- rhombohedral ordered Mg0.2Zn0.8Se0.6Te0.4 (R3m), +1% isotropic strain within the (0001) plane: r²SCAN volume per atom 26.2 A^3/atom
- orthorhombic ordered PbS0.4Se0.6 (Immm): GGA-PBEsol volume per atom 27.3 A^3/atom
- cubic TiRuRhAl (F-43m): LDA volume per atom 13.3 A^3/atom
- ZrSi2-type hafnium disilicide, +0.5% isotropic strain within the (010) plane: GGA-PBEsol volume per atom 16.0 A^3/atom; vs measured: unstrained HfSi2 (Cmcm): volume = 16.23 Å³/atom (diffraction)
- orthorhombic CsRbGeBrCl3 (Imm2): GGA-PBEsol volume per atom 33.4 A^3/atom
- monoclinic Ag2ZnSiS4 (Pc): r²SCAN volume per atom 20.8 A^3/atom
- Ta2NbW3C3 (P3m1): GGA-PBEsol volume per atom 12.9 A^3/atom
- trigonal RbLiSnCl6 (P312): r²SCAN volume per atom 30.1 A^3/atom
- trigonal WMo2Se2Te4 (P3m1), -1% isotropic strain within the (0001) plane: r2SCAN+rVV10 volume per atom 24.2 A^3/atom
- monoclinic Ag2CdGeSe3Te (Cm), +1.6% isotropic strain within the (010) plane: GGA-PBEsol volume per atom 27.4 A^3/atom
- half-Heusler ScAuSn (F-43m), at 4 gigapascals: GGA-PBEsol volume per atom 21.2 A^3/atom; vs measured: ScAuSn (F-43m) at ambient pressure: volume = 22.04 Å³/atom (diffraction)
- 2H-NbS2 (P63/mmc), -2.4% biaxial strain in the (0001) plane: LDA volume per atom 16.8 A^3/atom